Calculated properties

According to r²SCAN, a (110) surface slab of SnCa3Se4 (approximately 12 Å thick, {100} in cubic notation, with cadmium replacing the outermost calcium) (remark: doubtful: so small a gap may close between the k-points) has a theoretical E_g of 0.04 eV.
According to OFR2, Ge_Al in AlCu4Ti3 in Pmm2 (1 in every 4 substituted) has a DOS within ~0.4 eV of E_F of 0.630 states/eV per atom.
According to LDA, Cd substituting for Pt in PtTe2 in P-3m1 (1 in 9) (remark: doubtful: it includes the strain energy of another functional's geometry) has a substitutional energy of 1.34 eV.
According to r²SCAN, neutral V_Si (site 1 of 3) in Ti13Si3 in Pmm2 (32-atom simulation cell, Si-rich chemical potentials) has a defect formation energy of 4.23 eV.
At the vdW-DF2 level, a 2D sheet of AlGeTe3 in Cmc21 (1-layer) shows a vacuum work function of 5.40 eV.
At the r2SCAN+SOC level, W3Nb5 (110) in P4/mmm (t_film = 4.5 Å) shows a vacuum work function of 4.48 eV.
According to GGA-PBEsol, InTlF3 in C2/m has an atomic volume of 18.5 Å³/atom.
According to LDA, zinc diarsenide in P43212 has a theoretical lowest direct band-gap energy E_dir of 0.860 eV. In the lab, ZnAs2 (monoclinic, P21/c) shows a band gap of 1.05 eV (exciton optical spectroscopy).
At the GGA-PBEsol level, hafnium oxide (100) in Pmn21 (t_film = 5.1 Å) shows a surface energy of 2.05 J/m^2.
According to v2-sregTM, triiron silicide (0001) in P63/mmc (t_film = 4.1 Å) has a net magnetization of 1.61 Bohr magnetons per atom.
According to GGA-PBEsol, Ga_Zn (5-fold site) in Zn8Ag3Sr3 in C2/m (1 in every 16 substituted) has a DOS within ~0.4 eV of E_F of 0.452 states/eV per atom.
At the HSE level, ordered Rb0.5Na0.5Mg0.5Cd0.5Bi in Pmm2 shows a theoretical E_g of 0.20 eV.